DFT results

Q: What does r2SCAN meta-GGA give for the FeLu/amorphous SiO₂ interface (remark: a learned potential made the glass; the effective work function missed its lab check)?
A: The unrelaxed W_sep is 1.930 J/m^2.

Task: estimate the r²SCAN+rVV10 result for an I4₁/a BaAu₂O₄(100)/Pmn2₁ Cu₃PSe₄(110) stack.
Answer: interface separation energy 1.35 J/m^2, shortest interatomic distance across the interface 1.66 Å and interface dipole barrier 0.55 eV

Q: What does r2SCAN meta-GGA give for La₅Sn₂Ge (Pbam)?
A: The Curie temp. is 305 K, the TMF is 424 K, the ΘCW is 424 K, the energy span of the magnon dispersion is 403 meV, the spin wave stiffness D is 823 meV Å² and the magnetic exchange stiffness (Aex) is 3.4 pJ/m.

Q: What does r²SCAN+rVV10 shifted to the HSE06 gap give for C15H8OCl4 (P1)?
A: The Abbe number (νd) is 7.4.

Q: What does r²SCAN+SOC give for CrCo2 (Cmcm)?
A: The mL(Cr) with spins along the c direction is -0.005 μ_B and the Cr orbital moment for magnetization along the b axis is -0.008 μ_B.

Task: estimate the r²SCAN+SOC result for V₂OF₄ (C2/c).
Answer: orbital contribution to the V magnetic moment with spins oriented along [−0.07 1 0.06] -0.025 μ_B and orbital contribution to the V magnetic moment with spins oriented along [−0.05 −0.16 1] -0.024 μ_B

Q: What does B3LYP give for hcp Ho (remark: 4f moments left out)?
A: The net magnetization is 0.6 μB/atom.
In experiments on it, the saturation moment per atom is 10.34 μB (low-temperature saturation magnetization).

Q: What does r²SCAN with HSE06 band edges give for Fe on Y's site in pyrochlore Y2Ge2O7 (Fd-3m) (in the growth that favours it most)?
A: The defect formation energy at mid-gap is 0.37 eV.

Q: What does r2SCAN meta-GGA give for Sc3MnCo2 (P4/mmm)?
A: The net magnetization is 0.2 μB/atom.

Q: What does r2SCAN meta-GGA give for Ti2Ni2Pt2ZnAl (P-4m2)?
A: The electric field gradient Vzz at Pt is -2.06 ×10²¹ V/m² and the platinum electric field gradient (EFG) asymmetry parameter is 0.90.

Q: What does r²SCAN+U give for NiPdF₅ (P1̄)?
A: The net magnetization is 0.0 μB/atom.

Task: estimate the r²SCAN+SOC result for YZrCo2 (Amm2).
Answer: orbital contribution to the Y magnetic moment with spins oriented along [0 1 −0.19] 0.000 μ_B, orbital contribution to the Zr magnetic moment with spins oriented along [0 1 −0.19] 0.000 μ_B, orbital contribution to the Y magnetic moment with spins oriented along [0 1 0.60] -0.005 μ_B and orbital contribution to the Zr magnetic moment with spins oriented along [0 1 0.60] -0.003 μ_B

Task: estimate the r²SCAN+SOC result for Mn3CoB4 (Pm).
Answer: Co orbital moment for magnetization along the b axis 0.027 μ_B and orbital moment μL of Co with magnetisation parallel to [1 0 4̄] 0.022 μ_B

Q: What does r²SCAN+SOC give for ThTe₃ (P2₁/m) (remark: The undoped crystal's own electrons and holes change the coefficient by 10 μV/K or more up to 10¹⁹ per cm³ at 600 K and up to 10²⁰ at 900 K, and the second set's often at heavier doping and lower temperature too. Those values, of which some even have their sign reversed, hang on the gap, and on giving electrons and holes the same relaxation time. r2SCAN usually makes a gap too narrow)?
A: The S_undoped(300 K) with DOS scattering is -288 uV/K.

Task: estimate the r²SCAN+rVV10 with HSE06 band edges result for the ThO₂(110) (fluorite type)/Bi(0001) interface.
Answer: electron injection barrier 3.34 eV

Q: What does r2SCAN meta-GGA give for MnZn₆ (Fm3̄m)?
A: The Néel temperature TN is 197 K, the TMF is 388 K, the energy span of the magnon dispersion is 295 meV, the maximum magnon velocity is 180 km s⁻¹ and the min. magnon speed is 110 km s⁻¹.

Task: estimate the r²SCAN+rVV10 with HSE06 band edges result for I-42d ZnGeAs2(101) on I-42d AgInS2(101), fit 2 (remark: this method missed its lab check).
Answer: ΔEv (ZnGeAs₂ relative to AgInS₂) 0.64 eV and ΔEc (ZnGeAs₂ relative to AgInS₂) 0.21 eV

Task: estimate the r²SCAN with HSE06 band edges result for substitutional Pm on the Nb site in R-Nb₂O₅ (under the most favorable growth conditions for the defect) (remark: further charges may be stable).
Answer: defect formation energy at mid-gap 3.97 eV

Task: estimate the r2SCAN meta-GGA result for the Mössbauer signal from 193Ir nuclei in SrIrZn (Imma).
Answer: QS(Ir) -3.98 mm/s, electric field gradient Vzz at Ir -25.7 ×10²¹ V/m² and iridium electric field gradient (EFG) asymmetry parameter 0.14

Q: What does r²SCAN+rVV10 give for the 197Au Mössbauer spectrum of NaAuCl6 (C2/m)?
A: The QS(Au) is 0.24 mm/s, the electric field gradient Vzz at Au is 2.22 ×10²¹ V/m² and the gold electric field gradient (EFG) asymmetry parameter is 0.32.

Q: What does r2SCAN meta-GGA give for HfIrIn (P6̄2m)?
A: The electric field gradient Vzz at Hf is 10.3 ×10²¹ V/m², the modulus of the hafnium nuclear quadrupole coupling e²Qq/h is 835 MHz and the maximum hafnium nuclear quadrupole resonance (NQR) frequency is 164 MHz.

Task: estimate the r2SCAN meta-GGA result for Ta11Nb (Cmmm).
Answer: energy width ΔE of the hyperbolic window 0.00 eV

Task: estimate the r²SCAN+SOC result for CrCoP₂ (Pmn2₁).
Answer: m_orb(Cr) for M ∥ a 0.003 μ_B and mL(Cr) with spins along the c direction 0.002 μ_B

Task: estimate the r²SCAN+SOC result for V₂GaN (P6₃/mmc).
Answer: MCA constant 0.12 MJ/m³ and magnetocrystalline anisotropy energy 0.017 meV per magnetic atom